First-principles data

Within PBEsol, Al3CuTi2 in R-3m ((11-20) in-plane biaxial strain of +2.25%, no out-of-plane cell relaxation) is found to have a density of states within about 0.2 eV of the Fermi energy of 0.948 states/eV per atom, a spin polarisation of the electronic states near the Fermi level of -8.02 %, a highest spin moment of any atom of 0.222 μ_B, an E(ε) − E(0) of 14.46 meV/atom and a mean in-plane normal stress in the tension-positive convention of 6.584 GPa.

Within WC, Ag in Fm-3m (+1.6% uniaxial strain along [111]) is found to have a density of states within about 0.2 eV of the Fermi energy of 0.271 states/eV per atom, an average v_F of 13.99 10⁵ m/s, a Drude plasma energy ħω_p averaged over directions of 9.021 eV, an intraband plasma frequency ω_p (E ∥ ab) of 9.041 eV, a ħω_p,c of 8.982 eV and a product of resistivity and electron mean free path, averaged over directions of 8.600 10⁻¹⁶ Ω m². In experiments on unstrained Ag (Fm-3m), the plasma energy is 8.88 eV (Drude fit to reflectance), the plasma energy is 9.2 eV (Drude plasma energy) and the plasma energy is 9 eV.

Al2Pd4YLu in P-6m2 was studied in PBEsol, where its density of states within about 0.2 eV of the Fermi energy equals 0.573 states/eV per atom, its G_VRH equals 42.10 GPa, its E_VRH equals 113.2 GPa, its elastic modulus C11 equals 187.0 GPa, its elastic modulus C12 equals 106.0 GPa and its elastic modulus C13 equals 84.28 GPa.

TaIrCoAl in P4mm was studied in r2SCAN, where its density of states within about 0.2 eV of the Fermi energy equals 0.564 states/eV per atom, its average v_F equals 4.905 10⁵ m/s, its Drude plasma energy ħω_p averaged over directions equals 5.585 eV, its intraband plasma frequency ω_p (E ∥ ab) equals 5.509 eV, its ħω_p,c equals 5.734 eV and its product of resistivity and electron mean free path, averaged over directions equals 9.183 10⁻¹⁶ Ω m².

Within AM05, SnCoLa2 in R3m (remark: doubtful: the average over energy may be far from the value at the Fermi level itself, and can even change the other way) is found to have a density of states within about 0.2 eV of the Fermi energy of 0.951 states/eV per atom.

Within PBEsol, tetragonal RuSrO3 in I4/mcm (biaxial ε_∥ = -1%, (110) plane) is found to have a density of states within about 0.2 eV of the Fermi energy of 0.559 states/eV per atom, a spin polarisation of the electronic states near the Fermi level of -16.09 %, a highest spin moment of any atom of 0.890 μ_B, an E(ε) − E(0) of 3.015 meV/atom and a mean in-plane normal stress in the tension-positive convention of -3.724 GPa. In experiments on unstrained RuSrO3 (Pnma), the ordered moment is 1.4 μB (for Ru, neutron powder diffraction).

Within WC, FePbO3 in Pm-3m is found to have a density of states within about 0.2 eV of the Fermi energy of 0.267 states/eV per atom, a spin polarisation of the electronic states near the Fermi level of -6.03 % and a highest spin moment of any atom of 2.914 μ_B. As measured, FePbO3 (charge-ordered orthorhombic perovskite superstructure, Cmcm) has an ordered moment of 3.8 μB (for Fe, 2 K, neutron powder diffraction).

AlNiRuZr in F-43m was studied in WC, where its density of states within about 0.2 eV of the Fermi energy equals 0.680 states/eV per atom and its average v_F equals 3.802 10⁵ m/s.

Within MS-B86bl, GaCo2Ti3 in P4/mmm is found to have a density of states within about 0.2 eV of the Fermi energy of 0.934 states/eV per atom.

Zn2Pt2LaSr in P-3m1 was studied in r2SCAN (remark: doubtful), where its density of states within about 0.2 eV of the Fermi energy equals 0.582 states/eV per atom.

Within r2SCAN+SOC, In in I4/mmm (-0.8% uniaxial strain along [110]) is found to have a density of states within about 0.2 eV of the Fermi energy of 0.406 states/eV per atom, an average v_F of 16.34 10⁵ m/s, a Drude plasma energy ħω_p averaged over directions of 10.61 eV and a product of resistivity and electron mean free path, averaged over directions of 7.416 10⁻¹⁶ Ω m². As measured, unstrained In (I4/mmm) has a plasma energy of 10.9 eV (unrestricted Drude plus two-Lorentz fit).

Ru2Nb2CN2 in Imm2 was studied in optB86b-vdW, where its density of states within about 0.2 eV of the Fermi energy equals 0.502 states/eV per atom.

Si4GeC3 in P-43m (biaxial ε_∥ = +1.6%, (001) plane) was studied in LDA, where its density of states within about 0.2 eV of the Fermi energy equals 0.132 states/eV per atom.

Pd3Co in P4/mmm ((001) in-plane biaxial strain of +2%, no out-of-plane cell relaxation) was studied in PBEsol, where its density of states within about 0.2 eV of the Fermi energy equals 1.080 states/eV per atom, its average v_F equals 3.335 10⁵ m/s, its spin polarisation of the electronic states near the Fermi level equals -58.99 %, its highest spin moment of any atom equals 2.111 μ_B and its mean in-plane normal stress in the tension-positive convention equals 7.827 GPa. Measurements on unstrained Pd3Co (phase not stated) find an ordered moment of 1.92 μB (for Co, neutron diffraction).

MgPtPdGa in Pmmm was studied in SCAN, where its density of states within about 0.2 eV of the Fermi energy equals 0.281 states/eV per atom and its average v_F equals 8.777 10⁵ m/s.

Ti3Se2S4 in C2/m was studied in BEEF-vdW, where its density of states within about 0.2 eV of the Fermi energy equals 0.177 states/eV per atom.

Within r2SCAN, Y2PtCu in P4/mmm is found to have a density of states within about 0.2 eV of the Fermi energy of 0.614 states/eV per atom, an average v_F of 6.152 10⁵ m/s, a Drude plasma energy ħω_p averaged over directions of 5.790 eV, an intraband plasma frequency ω_p (E ∥ ab) of 5.598 eV, a ħω_p,c of 6.157 eV and a product of resistivity and electron mean free path, averaged over directions of 9.737 10⁻¹⁶ Ω m².

Within SCAN, Ba2TiTaO6 in P4/mmm is found to have a density of states within about 0.2 eV of the Fermi energy of 0.230 states/eV per atom.

Within SCAN+rVV10, MgYAu2Zn2 in P-3m1 is found to have a density of states within about 0.2 eV of the Fermi energy of 0.391 states/eV per atom.

Ti6HfAl in P-6m2 (-0.5% biaxial strain in the (0001) plane) was studied in HSE06, where its density of states within about 0.2 eV of the Fermi energy equals 0.563 states/eV per atom, its E(ε) − E(0) equals 0.702 meV/atom and its mean in-plane normal stress in the tension-positive convention equals -1.310 GPa.

CoMo3 in Cmmm was studied in HSE06, where its density of states within about 0.2 eV of the Fermi energy equals 0.469 states/eV per atom and its average v_F equals 6.333 10⁵ m/s.

Within PBEsol, Eu4Sb2O in I4/mmm (remark: doubtful) is found to have a density of states within about 0.2 eV of the Fermi energy of 0.993 states/eV per atom.

Within LDA, SnAu2Cu3 in C2/m (biaxial ε_∥ = -3%, (010) plane) (remark: doubtful: it relaxed to a cell whose proportions differ from the given one's by over 8%) is found to have a density of states within about 0.2 eV of the Fermi energy of 0.287 states/eV per atom, an E(ε) − E(0) of 5.516 meV/atom and a mean in-plane normal stress in the tension-positive convention of -1.885 GPa.

Ni5Hf in Cmmm was studied in PBEsol+SOC, where its density of states within about 0.2 eV of the Fermi energy equals 1.021 states/eV per atom.